MACE-MPA-0+D3(BJ) (machine-learned potential) gives a sheet of WMoS2Se2 (Cm) (2 layers) an energy of cleavage of 0.52 J/m^2.

PBE gives tetragonal LiI3O8 (P-4, No. 81) (remark: doubtful) an electron effective mass of 1.33 m_0.

PBE predicts that the (0001) hcp Ru surface (P6_3/mmc, No. 194) (thickness t = 8.5 Å) has an average DOS within approximately ±0.2 eV of the Fermi level of 1.267 states/eV per atom.

optB86b-vdW gives tetragonal Sn2PbO4 (P4_2/mbc, No. 135) (remark: doubtful: the gap is so narrow that the bands may be inverted) a harmonic average of the effective mass of holes over crystal directions of 0.923 m_0.

LDA predicts that the (11-20) rhombohedral Pb2SSe surface (R-3m, No. 166) (thickness t = 4.3 Å) has an IP of 5.06 eV.

PBE predicts that a neutral zirconium monovacancy (V_Zr) in tetragonal HfZr2TiO8 (P-42m, No. 111) (24-atom simulation cell, with respect to the elemental phases) (remark: doubtful: it includes the strain energy of another functional's geometry) has a formation energy of 16.72 eV.

PBEsol gives InGaAl2O6 (Cm) a V/N of 10.8 Å^3/atom.

r2SCAN+D4 gives a 2D sheet of monoclinic BiSbTe3 (P2/m, No. 10) (layer count 1) (remark: doubtful: it includes the strain energy of another functional's geometry) an energy of cleavage of 0.20 J/m^2.

r2SCAN gives the (10-10) hexagonal RbFeCl3 surface (P6_3/mmc, No. 194) (thickness t = 12.2 Å) a surface formation energy of 0.12 J/m^2.

r2SCAN gives tetragonal MgHfOs2C4 (P4mm, No. 99) an average DOS within approximately ±0.4 eV of the Fermi level of 0.452 states/eV per atom.

r2SCAN predicts that a neutral silicon monovacancy (V_Si) (site 4 of 4) in triclinic SiGe (P1, No. 1) (simulation box of 32 atoms) (remark: doubtful: the moment doesn't fit the electron count, so bands are partly filled on this k-mesh) has a calculated occupied-unoccupied gap of 0.000 eV.

RPBE gives the (110) cubic IrCoAl2 surface (Fm-3m, No. 225) (thickness t = 6.2 Å) an E_vac − EF of 4.65 eV.

PBE gives a titanium substitutional on molybdenum (Ti_Mo) in hexagonal WMoN2 (P6_3/mmc, No. 194) (1/8 substitution) a ΔE_sub of -2.79 eV.

PBE predicts that a neutral Zn vacancy (site 3 of 4) in MgCdZn4O6 (P3m1) (36-atom cell) (remark: doubtful: the moment doesn't fit the electron count, so bands are partly filled on this k-mesh) has a M_tot per cell of 1.756 μ_B and a highest spin magnetic moment among all atomic sites of 0.331 μ_B.

PBE+D3(BJ) gives the (11-20) surface of Al2PAs (R3m) (5.9 Å film) an IP of 5.44 eV.

PBEsol gives the (100) tetragonal ThSbTe surface (P4/nmm, No. 129) (thickness t = 10.9 Å) a surface formation energy of 0.91 J/m^2.

PBEsol predicts that RuCo2 (P-3m1) (remark: not the ground state) has a DOS(EF) of 1.387 states/eV per atom, an avg. Fermi velocity vF of 3.340 10⁵ m/s, a spin polarization P close to the Fermi level of -23.73 % and a highest spin magnetic moment among all atomic sites of 1.334 μ_B.

r2SCAN predicts that the (010) monoclinic Al2InGa3Sb6 surface (Cm, No. 8) (thickness t = 19.7 Å) has a mean nearest-neighbour distance of 2.667 angstrom, an extent of the slab's atomic coordinates along the surface normal of 18.49 angstrom and a shortest interatomic contact of 2.632 angstrom.

In experiments on HfSiO4 (I41/amd), the formation enthalpy is -2050.6 kJ/mol, or -3.5422 eV/atom (hafnon (zircon structure), 298 K, drop solution calorimetry). SevenNet-0+D3(BJ) (machine-learned potential) predicts that hafnon (HfSiO4) has a formation energy of -3.30 eV/atom.

Experiment gives GeSb2Te4 (phase not stated) a formation enthalpy of -92 kJ/mol. LDA predicts that rhombohedral GeSb2Te4 (R3m, No. 160) (remark: doubtful: it includes the strain energy of another functional's geometry) has a formation energy of -0.08 eV/atom.

EAM (force field) predicts that orthorhombic CoNi2Cu3 (Pmmm, No. 47) has a modulus of rigidity (Hill average) of 66.44 GPa, a Young's modulus (Voigt–Reuss–Hill average) of 171.4 GPa, a Poisson's ratio (Voigt–Reuss–Hill average) of 0.289, an isotropic aggregate VP of 5.020 km s⁻¹, a shear sound speed (polycrystalline) of 2.732 km s⁻¹ and a Debye temperature derived from elastic moduli of 403.0 K.

HSE06+D3(BJ) predicts that monoclinic LaY2LuO6 (Pm, No. 6) has a calculated widest gap in the density of states around EF of 5.510 eV and a calculated occupied-unoccupied gap of 5.510 eV.

PBEsol predicts that a neutral interstitial oxygen atom (O_i) in tetragonal CdZnS2 (P-4m2, No. 115) (32-atom simulation cell, with respect to the elemental phases) has a formation energy of -0.07 eV.

Measurements on bulk NiSi (Pnma) find a band gap of 0 eV (a metal, no gap). vdW-DF2 gives the (001) B20 NiSi surface (thickness t = 6.7 Å) a calculated band-gap energy of 0.00 eV.

LDA predicts that Ge2SiP3 (Cm) has a calculated band-gap energy of 0.22 eV.

PBE predicts that monoclinic Pb8SeTe7 (C2/m, No. 12) has a unit cell dimension a of 30.22 angstrom, a lattice parameter b of 4.609 angstrom, a length of lattice vector c of 7.983 angstrom and a lattice angle β of the conventional cell of 95.03 degrees.

MACE-MPA-0 (machine-learned potential) predicts that the (110) zinc-blende AlAs surface (F-43m, No. 216) (thickness t = 16.1 Å) has a surface formation energy of 0.65 J/m^2.

PBE gives the (11-20) trigonal Fe3Co2Ni surface (P-3m1, No. 164) (thickness t = 6.0 Å) an E_vac − EF of 4.78 eV.

When SiO2 (P42/mnm) is measured, the optical gap is 8.75 eV (single crystal, 290 K, optical absorption threshold). PBEsol0 predicts that stishovite (SiO2) (P4_2/mnm, No. 136) has a calculated widest gap in the density of states around EF of 7.622 eV and a calculated occupied-unoccupied gap of 7.622 eV.

rev-vdW-DF2 gives alpha-MoCl3 a magnetic moment per atom of 0.25 μB/atom.

SevenNet-l3i5 (machine-learned potential) gives a neutral Ni vacancy (site 3 of 3) in PtNi3Si4 (Pm) (32-atom cell, from the pure elements) a formation energy of 1.49 eV.

PBEsol gives the (001) MnP-type PtSi surface (thickness t = 11.8 Å) a surface formation energy of 1.71 J/m^2.